According to EAM (force field), Mg6AuCu (P4/mmm) has a shear modulus (Hill average) of 21.05 GPa, a Young's modulus (Hill average) of 55.98 GPa, an elastic constant C11 of 68.20 GPa, an elastic constant C12 of 48.39 GPa, an elastic constant C13 of 47.90 GPa and an elastic constant C33 of 67.68 GPa.
At the GGA-PBE level, wurtzite gallium nitride (P63mc) shows a shear modulus (Hill average) of 104.5 GPa, a Young's modulus (Hill average) of 260.3 GPa, an elastic constant C11 of 323.1 GPa, an elastic constant C12 of 111.2 GPa and an elastic constant C13 of 77.90 GPa. As measured, it has a shear modulus of 120 GPa (isotropic average), a Young's modulus of 294 GPa, a C11 of 377 GPa (hexagonal, single crystal), a C12 of 129.2 GPa (wurtzite, single crystal, 303 K, resonant ultrasound spectroscopy with laser-Doppler interferometry) and a C13 of 110 GPa (wurtzite, 298 K).
At the PET-OMat-S (machine-learned potential) level, ordered RuGe0.75Sn0.25 (R3) shows a shear modulus (Hill average) of 62.88 GPa, a Young's modulus (Hill average) of 166.5 GPa, an elastic constant C11 of 252.5 GPa, an elastic constant C12 of 118.1 GPa, an elastic constant C13 of 109.9 GPa and an elastic constant C33 of 237.5 GPa.
At the PET-MAD-S 1.6 (machine-learned potential) level, YGa4N5 (R-3m) shows a shear modulus (Hill average) of 109.8 GPa, a Young's modulus (Hill average) of 283.5 GPa, an elastic constant C11 of 414.0 GPa, an elastic constant C12 of 163.9 GPa, an elastic constant C13 of 100.8 GPa and an elastic constant C33 of 475.2 GPa.